Simulation summary

PET-MAD-S 1.6+D3(BJ) (machine-learned potential) run on HgZn2S2Se (P3m1) finished: elastic stiffness constant C44 = 18.86 GPa, Poisson's ratio (Hill) = 0.346, longitudinal wave velocity of the polycrystalline aggregate = 4.001 km s⁻¹, vt (polycrystal) = 1.944 km s⁻¹, elastic Debye temperature θD = 230.9 K
mBEEF run on MgVN₂ (R3̄m, rhombohedral), (101̄0) face, 5.0 Å thick layer finished: theoretical band-gap energy = 0.00 eV
r²SCAN run on Pt₄SeS₃ (Pm3̄m, cubic) finished: N(E) within ~0.4 eV of EF = 0.457 states/eV per atom, arithmetic mean of the Voigt and Reuss shear moduli = 39.91 GPa, VRH Young's modulus = 110.6 GPa, Poisson's ratio (Hill) = 0.385, longitudinal wave velocity of the polycrystalline aggregate = 4.206 km s⁻¹, vt (polycrystal) = 1.817 km s⁻¹
EAM (force field) run on Pt finished: longitudinal wave velocity of the polycrystalline aggregate = 3.776 km s⁻¹, vt (polycrystal) = 1.444 km s⁻¹, elastic Debye temperature θD = 194.7 K [expt.: longitudinal speed of sound = 3.96 km/s (298 K), transverse speed of sound = 1.76 km/s (polycrystal), Debye temperature = 226 K (from elastic constants)]
r²SCAN run on SrScPt2In (I-4m2), Mg substituting for In, 1 in 5 finished: N(E) within ~0.4 eV of EF = 0.599 states/eV per atom
r²SCAN run on Tl2ZrF6 (P-3m1), (10-10) surface, 5.3 Å film finished: ionization potential = 7.61 eV
GGA-PBEsol run on MnSe (P63mc), (10-10) surface, 3.6 Å film (remark: not the ground state) finished: ionization potential = 4.27 eV
LDA run on Cu₂CdSiS₄ (I4̄2m, tetragonal) finished: elastic Debye temperature θD = 342.6 K
GGA-PBEsol run on Cr₃Co, (001) slab, ≈8-Å-thick layer, film plane {110} in the underlying cubic frame, outermost Co exchanged for Fe (remark: doubtful) finished: N(E) within ~0.2 eV of EF = 1.065 states/eV per atom, DOS spin polarization near EF = 23.53 %, maximum site-projected spin moment = 1.730 μB
SCAN+rVV10 run on Zr₆PTe₂₉ (Amm2, orthorhombic) finished: theoretical gap between the highest occupied and lowest unoccupied levels = 0.000 eV
PBEsol+DMFT run on MnS (I4̄m2, tetragonal) finished: largest paramagnetic-state d-shell local moment at long times = 4.757 μB, largest instantaneous d-shell magnetic moment = 4.782 μB
SevenNet-0 (machine-learned potential) run on Mg₂V₂O₇ (C2/m, monoclinic) finished: mean atomic volume = 12.6 Å³ per atom [expt.: Mg2V2O7 (P-1): volume = 12.13 Å³/atom (diffraction)]
HSE06@PBE run on Sn3Se2S4 (P-1), sheet, 2 layers finished: theoretical band-gap energy = 1.97 eV
SevenNet-l3i5 (machine-learned potential) run on perovskite RbCuF₃ (I4/mcm, tetragonal), (100) face, 5.9 Å thick layer finished: specific surface energy = 0.21 J/m^2
r2SCAN+rVV10 run on Mg₂SeI₂, Te atom occupying a Se lattice site in a sheet, on 1 of 7 sublattice sites (remark: doubtful: it includes the strain energy of another functional's geometry) finished: substitution energy = 0.97 eV
SevenNet-0+D3(BJ) (machine-learned potential) run on ZrHf2Se5S (Cm) finished: arithmetic mean of the Voigt and Reuss shear moduli = 19.15 GPa, VRH Young's modulus = 48.18 GPa, ω_max(Γ) of the simulation cell = 284.2 cm^-1, mixing enthalpy with respect to P3̄1m ZrHf₂Se₆ and P3̄1m ZrHf₂S₆ = -0.022 meV/atom, Poisson's ratio (Hill) = 0.258